Calculated properties

Zr4CuHg (P4/mmm), neutral Zr-on-Hg antisite, 24-atom cell, from the pure elements | PET-OMat-S (machine-learned potential) | ΔEf: 0.79 eV
lithium antimonide (#225) | DFT (PBE) | calculated widest gap in the density of states around EF: 0.709 eV | calculated HOMO-LUMO gap: 0.709 eV; vs lab value: band gap 1.25 eV (β)
NbTaSrBa₃O₉ (#156) | PW91 | V/N: 16.0 Å^3/atom
ZnCd₃Te₄ (#38), neutral Cd_Zn, 32-atom cell | HSE06@PBE | calculated widest gap in the density of states around EF: 1.411 eV | calculated HOMO-LUMO gap: 1.411 eV
CuZrSi₂(100) (#129), 5.5 Å film | RPBE (remark: doubtful: it includes the strain energy of another functional's geometry) | surface formation energy: 1.75 J/m²
antiferrodistortive STO(100), 11.1 Å film | HSE06 hybrid DFT | ionization potential (IP): 7.19 eV; vs lab value: SrTiO3 (cubic perovskite, Pm-3m): ionisation energy 7.5 eV ((001) face, photoelectron spectroscopy)
zinc-blende GaP (F-43m), (110) surface, 5.8 Å film | PBE+D3 | ionization potential (IP): 5.38 eV; vs lab value: ionisation energy 5.98 eV (single crystal, (110) face, 1x1 surface)
Al₂Ta₃Sc₃N₂ (#38), Ga_Al (11-fold site), 1 in 6 | DFT (PBEsol) | ΔE_sub: -0.60 eV
AlLu₃O₆ (#148) | r2SCAN meta-GGA | average electron effective mass: 0.40 m0
molybdenum tetraboride(110) (#71), 7.6 Å film | rev-vdW-DF2 | DOS near EF (about ±0.2 eV): 0.269 states/eV per atom
Al₃GaN₄ (#31), neutral Al_Ga, 32-atom cell | DFT (PBEsol) | mean outward displacement of first-shell atoms from the defect site: -0.043 angstrom | maximum host-atom displacement: 0.049 angstrom
HfSSe (#8), neutral V_Se (site 3 of 3), 27-atom cell | r2SCAN+D3(BJ) | mean outward displacement of first-shell atoms from the defect site: 0.306 angstrom | maximum host-atom displacement: 0.307 angstrom
SnSSe (#12), two-dimensional structure, 2 layers | DFT-LDA | electron affinity χ: 5.42 eV
ZrHf₃O₄S₂Te₂ (#1) | DFT-LDA | theoretical density: 8.692 g cm⁻³ | average distance from each atom to its closest neighbor: 2.264 angstrom | lattice parameter a: 5.753 angstrom | cell length b: 5.759 angstrom | c-axis length: 5.826 angstrom | Zr–neighbour distance averaged over the 3 closest atoms: 2.122 angstrom
WNbO₄ (#22) | DFT (PBE) | DOS near EF (about ±0.4 eV): 0.239 states/eV per atom
SZO (#127) | DFT (PBEsol) | incompressibility: 155 GPa; vs lab value: SrZrO3 (Pnma): bulk modulus 157 GPa (powder, quoted from McKnight et al. and Knight and Bull)